{"compound": "CdZn3Se2Te2", "space_group": "#8", "method": "PBEsol+D3(BJ)", "cell volume per atom [A^3/atom]": 25.7}
{"compound": "KNaAg2C4N4", "space_group": "#10", "system": "at p = 4 GPa", "method": "AM05", "cell volume per atom [A^3/atom]": 16.1}
{"compound": "chalcopyrite CuAlTe2", "system": "(100) biaxial strain, ε = +3%", "method": "r2SCAN+D3(BJ)-ATM", "cell volume per atom [A^3/atom]": 27.7}
{"compound": "Mn3Pb intermetallic", "space_group": "#225", "method": "HSE06", "remark": "not the ground state", "cell volume per atom [A^3/atom]": 20.1}
{"compound": "V6SiAs", "space_group": "#200", "method": "PBEsol", "cell volume per atom [A^3/atom]": 12.7}
{"compound": "CrAu4", "space_group": "C2/m", "method": "r2SCAN", "cell volume per atom [A^3/atom]": 17.1}
{"compound": "Na3Ba2CaP2As", "space_group": "#38", "method": "r2SCAN", "cell volume per atom [A^3/atom]": 27.0}
{"compound": "B2NP", "space_group": "#31", "method": "PET-OMAD-S (machine-learned potential)", "cell volume per atom [A^3/atom]": 8.5}
{"compound": "Li2S", "space_group": "Pnma", "system": "-1.5% biaxial strain in the (100) plane", "method": "PET-OMat-S (machine-learned potential)", "cell volume per atom [A^3/atom]": 14.1, "lab value": "unstrained Li2S (Fm-3m): volume = 15.62 Å³/atom (diffraction)"}
{"compound": "Cu2Ag2SnSb (copper silver tin antimonide)", "space_group": "#99", "method": "MACE-MPA-0 (machine-learned potential)", "cell volume per atom [A^3/atom]": 18.7}
{"compound": "Li2MgZnH6 (lithium magnesium zinc hydride)", "space_group": "#146", "method": "r2SCAN", "cell volume per atom [A^3/atom]": 8.9}
{"compound": "moncheite (PtTe2)", "method": "LDA", "cell volume per atom [A^3/atom]": 24.1, "lab value": "volume = 24.43 Å³/atom (diffraction)"}
{"compound": "Lu4PdPt3P4", "space_group": "Fmm2", "method": "SevenNet-0 (machine-learned potential)", "cell volume per atom [A^3/atom]": 18.3}
{"compound": "Ni3C", "space_group": "R-3c", "system": "+2.4% biaxial strain in the (0001) plane", "method": "HSE06", "cell volume per atom [A^3/atom]": 9.7}
{"compound": "HfSi2GeS8", "space_group": "#35", "method": "MACE-MPA-0 (machine-learned potential)", "cell volume per atom [A^3/atom]": 19.7}
{"compound": "MoNi5 intermetallic", "space_group": "#2", "method": "MACE-MPA-0 (machine-learned potential)", "cell volume per atom [A^3/atom]": 11.6}